[HSE12s+SOC] Al4Pt2Ru (space group R-3m, rhombohedral), [0001] axis strained uniaxially by +1%: calculated band gap = 0.00 eV
[HISS] CdCu2SiSeSTe2 (space group P1, triclinic): volume per atom = 24.2 A^3/atom
[DFT (PBEsol)] RhNb (space group P2/m, monoclinic), at 6 GPa: volume per atom = 15.0 A^3/atom; vs measured: RhNb (P4/mmm) at ambient pressure: volume 15.38 Å³/atom (diffraction)
[N12] Hg5CdS2Te4 (space group P3m1, trigonal): volume per atom = 32.0 A^3/atom
[PBEsol+U] AlTaO4 (aluminum orthotantalate) (space group F-43m, cubic), at the lattice parameters of AlVO4 (remark: without LO-TO splitting): ω_max(Γ) = 1224 cm^-1
[r2SCAN meta-GGA] Ti3Zr3Ge2As (space group P-62m, hexagonal), (0001) plane strained biaxially by +2% (remark: without LO-TO splitting): ω_max(Γ) = 301 cm^-1
[r2SCAN meta-GGA] In4AsPSb2 (space group Cm) (remark: without LO-TO splitting): ω_max(Γ) = 301 cm^-1
[r2SCAN meta-GGA] Ta2CuAl5 (space group P4/mmm), on the lattice of Mo2CuAl5: average DOS within approximately ±0.2 eV of the Fermi level = 0.518 states/eV per atom
[revTPSS] Ni2Y2Te (space group P-6m2, hexagonal) (remark: doubtful: it includes the strain energy of another functional's geometry): ΔH_f = -0.79 eV/atom
[DFT (PBEsol)] Ca2AgAl7 (space group P4mm): C33 = 148.5 GPa, C44 = 47.67 GPa, ν_VRH = 0.239, longitudinal acoustic velocity (polycrystalline average) = 6.284 km/s, v_t (polycrystal) = 3.679 km/s, elastic Debye temperature θ_D = 445.4 K
[r2SCAN meta-GGA] Ga2SrBa2 (space group P-3m1, trigonal): ρλ along the c-axis = 68.84 10⁻¹⁶ Ω m²
[ωB97X] TaScCa2O6 (space group P4/mmm, tetragonal): calculated minimum vertical band gap = 9.622 eV
[r²SCAN+D4] Cd2Zn2SeTe3 (space group Cm), on the lattice of Mg2Zn2SeTe3: calculated minimum vertical band gap = 1.127 eV
[r2SCAN meta-GGA] Be2Cd2MgTe5 (space group I-4m2, tetragonal): ρ = 5.087 g/cc, mean distance to the closest neighbouring atom = 2.648 angstrom, lattice parameter a = 4.318 angstrom, c-axis lattice parameter = 31.70 angstrom, mean bond length between the Be site and its 4 nearest neighbours = 2.526 angstrom
[OFR2] ZnMg4S4Te (space group I-4, tetragonal) (remark: doubtful): directional harmonic mean hole mass ⟨1/m_h*⟩⁻¹ = 0.744 mₑ
[HSE06 hybrid DFT] Al2CuAsSe2 (space group I-4m2, tetragonal) (remark: without LO-TO splitting): ω_max(Γ) = 410 cm^-1
[RS-DDH] beta-Cu2HgI4 (space group I-42m): calculated band gap = 2.09 eV; vs measured: Cu2HgI4 (I-42m): band gap 1.96 eV (film, optical measurement)
[MACE-MPA-0+D3(BJ) (machine-learned potential)] laitakarite (Bi4Se3), uniaxial [1-100] strain of -4.5%, laterally clamped (remark: without LO-TO splitting): ω_max(Γ) = 166 cm^-1
[MACE-MPA-0 (machine-learned potential)] MnNiRhTa (space group I-4m2, tetragonal) (remark: not the ground state; without LO-TO splitting): ω_max(Γ) = 224 cm^-1
[HSE06 hybrid DFT] Cu2ZnSiS4 (space group Pc), -2% uniaxial strain along [100]: calculated minimum vertical band gap = 3.127 eV, strain energy per atom = 3.225 meV/atom, longitudinal stress in uniaxial tension (+) or compression (−) = -2.801 GPa; vs measured: unstrained Cu2ZnSiS4 (wurtz-stannite, Pmn21): smallest direct gap 3.32 eV (300 K)
[r2SCAN meta-GGA] GaCdCuS3 (space group Cm, monoclinic), (001) plane strained biaxially by -3%: volume per atom = 20.1 A^3/atom
[Hartree-Fock+SOC] chalcopyrite magnesium germanium diarsenide, at 1.5 GPa (remark: without LO-TO splitting): ω_max(Γ) = 315 cm^-1
[WC] Ga2In3P3Sb2 (space group R3m, rhombohedral), [1-100] axis strained uniaxially by +1%: calculated band gap = 0.00 eV
[BEEF-vdW] ZnPdMgSr (space group R3m, rhombohedral): calculated band gap = 0.00 eV